Calculated properties

We ran r²SCAN on orthorhombic SnV2 [Cmcm, #63] and found that its crystallographic density Dx is 7.757 g cm⁻³, its mean distance to the closest neighbouring atom is 2.625 Å, its unit-cell parameter a is 3.331 Å, its cell length b is 12.82 Å, its c-axis length is 4.424 Å and its mean distance between the tin site and the 14 closest atoms is 2.942 Å.
We ran HSE06 on ZrPd2Sb [P63/mmc] and found that its formation energy is -0.9 eV atom⁻¹.
We ran PET-OMat-S (machine-learned potential) on MoCr8 [I4/mmm] and found that its mean atomic volume is 12 A^3/atom.
When orthorhombic ZrHfBa2F12 [C222, #21] (+1.5% equibiaxial strain in (100), other strain components zero) is calculated with M08-SO, the calculated bandgap is 12.2 eV.
When hexagonal GaNiTa [P-62m, #189] (biaxial ε∥ = +2%, (0001) plane) is calculated with r²SCAN, the mean atomic volume is 14 A^3/atom.
We ran PET-OMAD-S+D3(BJ) (machine-learned potential) on monoclinic C7H5Bi [Pc, #7] and found that its min. optical phonon freq. at Γ (imag. as negative) is 19.15 cm⁻¹.
We ran GLLB-SC on InAlSb2 [P-4m2] (at 2 GPa) (remark: doubtful) and found that its electron band mass is 0.13 m0.
We ran r²SCAN on cubic PbLa [Pm-3m, #221] and found that its formation energy is -0.7 eV atom⁻¹.
We ran GFN1-xTB (tight binding) on TaPt7 [I4/mmm] and found that its Hill-averaged shear modulus GH is 27.77 GPa, its E_VRH is 79.65 GPa, its elastic stiffness constant C11 is 238.6 GPa, its elastic stiffness constant C12 is 187.4 GPa, its elastic stiffness constant C13 is 179.3 GPa and its elastic stiffness constant C33 is 237.6 GPa.
We ran N12-SX on hexagonal AgCaAs [P-62m, #189] and found that its mean atomic volume is 21 A^3/atom. In the lab, AgCaAs (P-62m) shows a volume of 21.32 Å³/atom (diffraction).
We ran HSE06 on hexagonal ZnSrOTe [P63mc, #186] and found that its calculated bandgap is 3.0 eV.
We ran WC on CrCo4Ga3 [P4/mmm] and found that its formation energy is -0.2 eV atom⁻¹.
We ran PBEsol on tetragonal Bi2LuY [P4/mmm, #123] and found that its mean density of states in a window of roughly ±0.2 eV centred on EF is 0.141 states/eV per atom, its Hill-averaged shear modulus GH is 34.70 GPa, its E_VRH is 87.31 GPa, its elastic stiffness constant C11 is 103.7 GPa, its elastic stiffness constant C12 is 59.82 GPa and its elastic stiffness constant C13 is 16.48 GPa.
When orthorhombic GaZn2Pd4Mg [Cmmm, #65] (under an applied pressure of 4 GPa) is calculated with r²SCAN, the mean density of states in a window of roughly ±0.4 eV centred on EF is 0.290 states/eV per atom.
When tetragonal HgNiPt4 [P4/mmm, #123] (keeping the Pt4NiZn lattice) is calculated with HSEsol, the calculated bandgap is 0.0 eV.
When rhombohedral Hg3Mg2S2Te3 [R3m, #160] is calculated with PBEsol, the calculated bandgap is 0.0 eV.
When tetragonal In4SbSe3 [I4/mmm, #139] (biaxial ε∥ = -0.5%, (001) plane) is calculated with r²SCAN, the lattice strain Δd/d0 of the (001) planes is 0.428 %.
We ran LDA on rhombohedral GaBSb2 [R3m, #160] (keeping the InBSb2 lattice) and found that its calculated bandgap is 0.0 eV.
When tetragonal Co4TiGe3 [I4/mmm, #139] (biaxial ε∥ = +1.2%, (001) plane) is calculated with PBEsol, the net magnetization is 0.3 μB/atom.
When tetragonal Cu2BaO2 [I41/amd, #141] is calculated with HSE06 (remark: doubtful: two programs disagree under PBEsol), the c-axis length is 10.06 Å. In experiments on it, a = 5.722, c = 10.064 Å (diffraction).
When tetragonal Mn5V4 [I4/mmm, #139] ([001]–[100] shear strain: +1.5%) is calculated with PET-OMat-S (machine-learned potential), the elastic strain energy is 0.744 meV atom⁻¹ and the τ_shear is 1.364 GPa.
We ran r²SCAN on tetragonal GaMnGe [P4/nmm, #129] (opposite spins on successive (001) layers) and found that its net magnetization is 0.0 μB/atom. In experiments on GaMnGe (Cu2Sb type, P4/nmm), the saturation moment per atom is 0.553 μB.
We ran SevenNet-l3i5+D3(BJ) (machine-learned potential) on monoclinic C3H5AuIN [P21/m, #11] (remark: doubtful: it relaxed to a cell whose proportions differ from the given one's by over 8%; without LO-TO splitting) and found that its highest Γ-point phonon frequency is 2972 cm⁻¹.
When orthorhombic BiPd5 [Cmme, #67] is calculated with vdW-DF3-opt1, the mean atomic volume is 16 A^3/atom.